First-principles data

Q: What does HSE06 give for AgPdRhTi (Pmmm, orthorhombic) (using the ZrRhPdAg cell parameters) (remark: without LO-TO splitting)?
A: The highest zone-center phonon is 206 cm⁻¹.

Task: estimate the PBEsol+SOC result for NdInOSe2 (P4/nmm) (at 1.5 GPa).
Answer: magnetic moment 0.57 μB per atom

Task: estimate the HSE06 result for SnCo2Sc (Fm-3m, cubic) (under biaxial strain of +1.5% in the (001) plane).
Answer: density of states within about 0.2 eV of the Fermi level 0.460 states/eV per atom, spin polarisation near the Fermi level -55.35 % and largest spin moment on one atom 1.827 μB
As measured, unstrained SnCo2Sc (Fm-3m) has an ordered moment of 0.55 μB (for Co, magnetization at 5 K).

Task: estimate the rev-vdW-DF2 result for ZrCs2Br5I (I4mm, tetragonal) (under biaxial strain of -0.8% in the (100) plane).
Answer: calculated smallest direct gap 2.131 eV

Task: estimate the PET-OMat-S (machine-learned potential) result for Ga2Au2YSr (P-3m1, trigonal).
Answer: formation energy -0.76 eV per atom

Q: What does PBEsol give for NiRuNbW (Pmmm, orthorhombic) (remark: without LO-TO splitting)?
A: The highest zone-center phonon is 258 cm⁻¹.

Q: What does r2SCAN give for Sn2SiN4 (P21/m, monoclinic)?
A: The density is 5.296 g/cm³, the mean distance to the nearest neighbour is 1.858 Å, the lattice constant a is 8.416 Å, the lattice constant b is 3.233 Å, the lattice constant c is 8.446 Å and the β of the conventional cell is 118.7 °.

Q: What does PBEsol give for TaWRu4Ag2 (C2/m)?
A: The bulk modulus is 271 GPa.

Task: estimate the r2SCAN result for Nb8Ag (I4/mmm).
Answer: volume 18.0 Å³ per atom

Task: estimate the HSE06 result for CoSi2 (I4/mcm, tetragonal).
Answer: density of states within about 0.4 eV of the Fermi level 0.247 states/eV per atom

Q: What does MS1 give for SnMoW6 (Pm-3, cubic) (using the Nb6MoSn cell parameters) (remark: doubtful)?
A: The density of states within about 0.2 eV of the Fermi level is 0.597 states/eV per atom.

Q: What does r2SCAN give for ordered Cd0.4Hg0.4Zn0.2S (Imm2, orthorhombic)?
A: The hole mass (harmonic mean over directions) is 0.282 m_e.